Computed values

We ran r2SCAN+rVV10 on the (101) surface of LaAg2Bi2 in Cmcm and found that its workfunction is 3.8 eV.
We ran DFT-r2SCAN on the (010) surface of HfTiZnN in Cmcm and found that its workfunction is 4.8 eV.
We ran DFT-r2SCAN on the (012) surface of Fe2CuGe2 in Pmma and found that its workfunction is 4.7 eV.
When the (11-1) surface of ScNb2O6 in P21/c is calculated with DFT-r2SCAN, the workfunction is 4.4 eV.
We ran DFT-r2SCAN on the Sm2Pt3Ge5(0 2 1) surface in Ibam and found that its workfunction is 4.2 eV.
We ran DFT-r2SCAN on the BaCu4S4(1 3 0) surface in I4/m and found that its workfunction is 5.0 eV.
We ran DFT-r2SCAN on the Sc2Ni2Sn(1 5 1) surface in Cmmm (NM calculation) and found that its workfunction is 3.9 eV.
When the ThFe4Co(11-20) surface in P-6m2 is calculated with DFT-r2SCAN, the workfunction is 3.8 eV.
When the Mn3FeAl4(1 0 3) surface in P4/mmm is calculated with DFT-r2SCAN, the workfunction is 4.5 eV.
We ran DFT-r2SCAN on the hexagonal MoP(11-22) surface and found that its workfunction is 4.5 eV.
We ran DFT-r2SCAN on the Rh(1 1 0) surface in Fm-3m and found that its workfunction is 4.5 eV. Measurements on it find a work function of 4.8 eV ((110) face).
We ran DFT-r2SCAN on the Hf4NiGa(3 1 0) surface in P4/mcc and found that its workfunction is 3.9 eV.
We ran DFT-r2SCAN on the MgPdAu4(1 0 0) surface in C2/m and found that its workfunction is 4.8 eV.
When the (001) surface of Ti4MoN4 in I4/m is calculated with DFT-r2SCAN, the workfunction is 3.0 eV.
We ran DFT-r2SCAN on the (001) surface of HfNbSn in I4/mmm and found that its workfunction is 3.8 eV.
When the ScIr2B2(1 1 4) surface in I4/mmm is calculated with DFT-r2SCAN, the workfunction is 4.2 eV.
We ran DFT-r2SCAN on the Pd2Ag5Au2(0 0 1) surface in P-1 and found that its workfunction is 4.8 eV.
When the ReRh2Pt2(1 0 3) surface in I4/mmm is calculated with DFT-r2SCAN, the workfunction is 5.0 eV.
When the Ta2Be(3 3 2) surface in I4/mcm is calculated with DFT-r2SCAN, the workfunction is 4.4 eV.
When the (001) surface of η-Mn3N2 in I4/mmm is calculated with DFT-r2SCAN, the workfunction is 3.4 eV.
When the C15 ZrMo2(3 1 1) surface in Fd-3m is calculated with DFT-r2SCAN, the workfunction is 3.9 eV.
When the YMn2B6(1 3 0) surface in Immm is calculated with DFT-r2SCAN, the workfunction is 4.0 eV.
We ran DFT-r2SCAN on the MnP-type RhGe(1 1 1) surface and found that its workfunction is 4.4 eV.
We ran DFT-r2SCAN on the MgTaOs2(3 3 1) surface in Fm-3m and found that its workfunction is 4.2 eV.
When the LaIr2Ga3(1 1 0) surface in Cmcm is calculated with DFT-r2SCAN, the workfunction is 3.5 eV.
We ran DFT-r2SCAN on the (102) surface of Zr3Co2Zn in P4/mmm and found that its workfunction is 3.7 eV.
When the Y3Zr2N4(01-13) surface in P-3m1 is calculated with DFT-r2SCAN, the workfunction is 2.5 eV.
When the TiTa8(1 0 1) surface in I4/mmm is calculated with DFT-r2SCAN, the workfunction is 3.8 eV.
We ran DFT-PBEsol on the δ-Ni3Sb(1 1 0) surface (NM calculation) and found that its workfunction is 4.5 eV.
When the NbNi12Sb3(1 0 0) surface in Pmm2 (NM calculation) is calculated with DFT-r2SCAN, the workfunction is 4.7 eV.
We ran DFT-r2SCAN on the Co2Ga3(11-20) surface in P-3m1 and found that its workfunction is 4.5 eV.
When the (015) surface of La3Ni4Si4 in Immm (no spin) is calculated with DFT-r2SCAN, the workfunction is 3.7 eV.